Calculated properties

[r2SCAN] trigonal Nb4W3C3N4 (space group P3m1, #156), zirconium-on-tungsten substitution (site 3 of 3), 8.33% Zr doping: lattice constant a = 2.950 Å, lattice constant c = 20.07 Å, mean distance from the doped site to its 6 nearest neighbours = 2.265 Å, change in volume per atom = 0.783 %
[HSE06] monoclinic OsHCl6 (space group C2/m, #12), iridium-on-osmium substitution, site fraction 1/4 (remark: doubtful: it includes the strain energy of another functional's geometry): substitution energy = 0.81 eV
[MACE-MPA-0 (machine-learned potential)] triclinic Cr3OsS4 (chromium osmium sulfide) (space group P-1, #2): shear modulus (Hill average) = 47.66 GPa, Young's modulus (Hill average) = 125.5 GPa, highest zone-centre vibration of the computed cell = 362.6 cm⁻¹, Poisson's ratio (Hill average) = 0.317, longitudinal speed of sound in a polycrystal = 5.075 km/s, transverse speed of sound in a polycrystal = 2.626 km/s
[HSE06] orthorhombic NbPtPd4 intermetallic (space group Cmmm, #65): density of states within about 0.4 eV of the Fermi level = 0.450 states/eV per atom
[r2SCAN+SOC] cubic RaPo (space group Fm-3m, #225), (0 0 1) surface, 14.6 Å slab (remark: doubtful: it includes the strain energy of another functional's geometry): surface energy = 0.25 J/m²
[SCAN+rVV10] W2N3 (space group P63/mmc), O substituting for N (3-fold site), 1 in 24: density of states within about 0.4 eV of the Fermi level = 0.329 states/eV per atom
[PBEsol] tetragonal Ba2IrO4 (barium iridium oxide) (space group P4/mmm, #123) (remark: not the ground state; doubtful: the moment doesn't fit the electron count, so bands are partly filled on this k-mesh): density of states within about 0.4 eV of the Fermi level = 0.432 states/eV per atom, spin polarisation near the Fermi level = -17.27 %, largest spin moment on one atom = 1.172 μB [measured: Ba2IrO4 (I4/mmm): ordered moment 0.34 μB (for Ir, muon spin rotation)]
[MS-PBEl] Mg2Pd (space group I4/mcm) (remark: doubtful): density of states within about 0.2 eV of the Fermi level = 0.246 states/eV per atom
[HSE06] tetragonal CaPdF4 (calcium palladium fluoride) (space group I4/mcm, #140), strontium-on-calcium substitution, site fraction 1/4 (remark: doubtful): calculated widest gap near the Fermi level = 3.432 eV
[PBEsol] CdZnO2 (space group P2), Al substituting for Zn (site 2 of 2), 1 in 6: substitution energy = -3.80 eV
[LDA] orthorhombic Rb4Zn2PbSn intermetallic (space group Amm2, #38) (remark: doubtful: it includes the strain energy of another functional's geometry): energy of formation = -0.13 eV per atom
[PBEsol] tetragonal Ca6ZnGa intermetallic (space group I4/mmm, #139), neutral gallium-on-zinc antisite defect, vs. pure elements, 32 atoms/cell (remark: doubtful: it relaxed to a cell whose proportions differ from the given one's by over 8%): defect formation energy = -0.44 eV
[r2SCAN+SOC] Mg3Y3Pd2Au (space group P-62m), (10-10) surface, 12.9 Å film: surface energy = 1.23 J/m²
[PBEsol] cubic MgFeRhPt intermetallic (space group F-43m, #216): lowest optical phonon at the zone centre (negative if imaginary) = 137.7 cm⁻¹
[PBEsol+DMFT] Hf6Fe5Rh (space group C2/m), Ta substituting for Hf (next to 6 Fe, 6 Hf and 2 Rh), 1 in 12: largest lasting moment of a d shell in the paramagnet = 0.412 μB, largest instantaneous moment of a d shell = 1.705 μB
[HSE06] MnAsSe4, two-dimensional crystal: density of states within about 0.4 eV of the Fermi level = 0.237 states/eV per atom, spin polarisation near the Fermi level = 2.84 %, largest spin moment on one atom = 3.525 μB
[LDA] monoclinic ordered SrSi0.75Ge0.25F (space group Pm, #6): mean electron mass = 0.28 electron masses
[r2SCAN] tetragonal Sr2Pd intermetallic (space group I4/mcm, #140), (1 0 0) surface, 11.1 Å slab: mean distance to the nearest neighbour = 3.010 Å, distance between the film's outermost nuclei = 10.03 Å, shortest distance between two atoms = 2.980 Å
[r2SCAN+rVV10] 2H-BaNiO3 (space group P63/mmc), Ti substituting for Ni, 1 in 6: substitution energy = -6.55 eV
[r2SCAN] monoclinic Ti5Se8 (titanium selenide) (space group C2/m, #12), bromine-on-selenium substitution (site 3 of 3), site fraction 1/16: substitution energy = 0.28 eV
[MS-PBEl] orthorhombic ordered Zr0.5Ti0.5TaN2 (space group Pmm2, #25): density of states within about 0.4 eV of the Fermi level = 0.358 states/eV per atom
[r2SCAN] triclinic Hf2Ti2N3 (hafnium titanium nitride) (space group P-1, #2), neutral nitrogen vacancy (next to 3 Hf and 3 Ti), vs. pure elements, 35 atoms/cell: defect formation energy = 3.94 eV
[r2SCAN] tetragonal CsMg2Cd2As3 (cesium magnesium cadmium arsenide) (space group P-4m2, #115): calculated widest gap near the Fermi level = 1.251 eV, calculated gap between filled and empty levels = 1.251 eV
[optB88-vdW] Ca2MgPd3As4 (space group P-4m2), Au substituting for Pd (4-fold site), 1 in 12 (remark: doubtful: it includes the strain energy of another functional's geometry): substitution energy = 0.36 eV